Simulation summary

trigonal Co2AuCuSn4 in P-3m1, trigonal was studied in SevenNet-0 (machine-learned potential), where its GH equals 26.02 GPa, its Young's modulus (Voigt–Reuss–Hill average) equals 71.72 GPa, its stiffness matrix element C11 equals 124.2 GPa, its stiffness matrix element C12 equals 88.39 GPa, its stiffness matrix element C13 equals 76.12 GPa and its stiffness matrix element C33 equals 155.1 GPa.
Within PBEsol, a magnesium atom occupying a gold lattice site (Mg_Au) in orthorhombic NaAuO2 in Cmcm, orthorhombic (1 in 8) is found to have a substitution energy of -3.74 eV.
Within PBEsol, tetragonal NaAlPo2 in I4/mcm, tetragonal (remark: without LO-TO splitting) is found to have a highest-frequency Γ mode without LO–TO splitting of 298 cm-1.
Hf2Ir2CoNiAlGa in I212121 was studied in PBEsol+DMFT, where its largest lasting magnetic moment of any d shell in the paramagnetic regime equals 0.745 μ_B, its largest instantaneous d-shell magnetic moment equals 1.550 μ_B and its quasiparticle mass enhancement equals 1.864.
Within PBEsol, hexagonal La3IrNi2Sn3 in P-62m, hexagonal is found to have a wavenumber of the lowest-lying optical phonon at the Brillouin zone centre (negative if imaginary) of 81.07 cm-1.
Within PBEsol, the (010) facet of orthorhombic YTaN2 in Pnma, orthorhombic (8.0 Å film) is found to have a N(E) within ~0.2 eV of EF of 0.379 states/eV per atom.
An aluminum atom occupying a lead lattice site (Al_Pb) (site 1 of 8) in monoclinic Pb8S3Se3Te2 in Pm, monoclinic (1 in 16) was studied in r²SCAN+SOC (remark: doubtful: it includes the strain energy of another functional's geometry), where its substitution energy equals -0.29 eV.
delafossite ScAgO2 was studied in MACE-MPA-0 (machine-learned potential), where its V/N equals 14.3 Å^3/atom.
Within SCAN+rVV10, the (001) facet of tetragonal WCr2 in I4/mmm, tetragonal (8.8 Å film) is found to have a N(E) within ~0.2 eV of EF of 0.771 states/eV per atom, a spin polarization ratio near the Fermi energy of 51.99 % and a largest atomic spin magnetic moment of 2.910 μ_B.
GdBi in Fm-3m was studied in r²SCAN, where its N(E) within ~0.2 eV of EF equals 0.097 states/eV per atom and its largest atomic spin magnetic moment equals 6.794 μ_B.
V3Cr4W in Im-3m was studied in mBEEF, where its N(E) within ~0.4 eV of EF equals 0.806 states/eV per atom.
Neutral antisite tin on the tantalum sublattice (Sn_Ta) in trigonal Ti3TaSn2 in P-3m1, trigonal (54-atom cell) was studied in r²SCAN, where its average nearest-neighbor outward relaxation at the defect site equals 0.033 angstrom and its largest displacement of a host atom equals 0.179 angstrom.
Within HSE06, the (110) surface of Pd2AgSn in Fm-3m (4.5 Å film) (remark: doubtful: it includes the strain energy of another functional's geometry) is found to have a surface formation energy of 0.91 J m⁻².
A gallium atom occupying an indium lattice site (Ga_In) in hexagonal Y6FeIn2 in P-62m, hexagonal (1 in 6) was studied in r²SCAN, where its substitution energy equals 0.06 eV.
Nb4Co3RuAl2 in C2 was studied in PET-OMat-S (machine-learned potential), where its θD from the mean sound velocity equals 354.3 K.
Within r²SCAN, the (110) facet of cubic ScHfIrCo in F-43m, cubic (6.7 Å film) is found to have a workfunction of 4.15 eV.
Within PBEsol, a germanium atom occupying a gallium lattice site (Ge_Ga) (site 2 of 2) in monoclinic In3Ga2AsSb4 in C2, monoclinic (1 in 6) (remark: doubtful) is found to have a substitution energy of 0.82 eV.
triclinic NiBiAsO5 in P-1, triclinic was studied in DD-r²SCANH, where its calculated maximum bandgap in the neighbourhood of the Fermi energy equals 4.768 eV, its calculated energy separation between the highest filled and lowest empty states equals 4.768 eV and its largest atomic spin magnetic moment equals 1.772 μ_B.
Within LDA, a cadmium atom occupying an indium lattice site (Cd_In) in tetragonal ZnIn2SnP4 in I-42m, tetragonal (1 in 8) is found to have a calculated maximum bandgap in the neighbourhood of the Fermi energy of 0.566 eV and a calculated energy separation between the highest filled and lowest empty states of 0.000 eV.
When Ca2NiN2 (I4/mmm) is measured, a = 3.572, c = 12.194 Å (powder XRD). Within HSE06, tetragonal Ca2NiN2 in I4/mmm, tetragonal is found to have a lattice parameter along the a axis of 3.563 angstrom and a unit-cell parameter c of 12.17 angstrom.
The (110) facet of cubic Ba2AuCu in Fm-3m, cubic (8.2 Å film) was studied in v2-sregTM (remark: doubtful), where its N(E) within ~0.2 eV of EF equals 1.046 states/eV per atom.
orthorhombic Hf2Ag5Au3 in Amm2, orthorhombic was studied in SOGGA, where its N(E) within ~0.4 eV of EF equals 0.475 states/eV per atom and its alloy formation enthalpy from the I4/mmm parent compounds HfAu4 and HfAg4 equals 0.226 meV per atom.
Within vdW-DF2, a gallium atom occupying a zinc lattice site (Ga_Zn) in monoclinic Ba3Zn2P4 in C2/m, monoclinic (1 in 8) is found to have a calculated energy separation between the highest filled and lowest empty states of 0.000 eV.
A tantalum atom occupying a titanium lattice site (Ta_Ti) in tetragonal TiWPt2Si4 in P4/mmm, tetragonal (1 in 4) was studied in PET-OMat-S (machine-learned potential), where its substitution energy equals 0.74 eV.